* lithium zirconate (Li2ZrO3) (No. 65): optB86b-vdW cell volume per atom 10.8 A^3/atom
* Ni2In (No. 227): HSE12s cell volume per atom 13.5 A^3/atom; vs measured: Ni2In (P63/mmc): volume 13.56 Å³/atom (diffraction)
* SnGe3 (No. 115): r²SCAN cell volume per atom 25.8 A^3/atom
* GaAl3Bi4 (No. 115): r²SCAN cell volume per atom 32.3 A^3/atom
* In5P2AsSb2 (No. 160): GGA-PBEsol cell volume per atom 29.5 A^3/atom
* Hf2RhPt3 (No. 99): r2SCAN-L cell volume per atom 17.2 A^3/atom
* Mg3Cd2O5 (C2/m): PET-OMat-S (machine-learned potential) cell volume per atom 11.3 A^3/atom
* Bi3O4I (No. 123): BEEF-vdW cell volume per atom 20.2 A^3/atom
* Ag2TiInO4 (No. 12): GGA-PBEsol (remark: not the ground state) cell volume per atom 13.5 A^3/atom
* EuNiGe3 (No. 107): PBEsol+U cell volume per atom 18.3 A^3/atom
* RuPt2 (Immm): PET-OMat-S (machine-learned potential) cell volume per atom 14.9 A^3/atom
* KNaCaSn (No. 216): GGA-PBEsol cell volume per atom 29.9 A^3/atom
* TiWRhAl3 (No. 38): HSE cell volume per atom 14.8 A^3/atom
* delta′-NbN (P63/mmc): rVV10 cell volume per atom 11.2 A^3/atom; vs measured: volume 10.55 Å³/atom (diffraction)
* AcBr2I (No. 63), +3% uniaxial strain along [010]: r²SCAN cell volume per atom 35.5 A^3/atom
* antiperovskite Ba3SnO: MACE-MPA-0 (machine-learned potential) cell volume per atom 33.2 A^3/atom; vs measured: volume 32.34 Å³/atom (diffraction)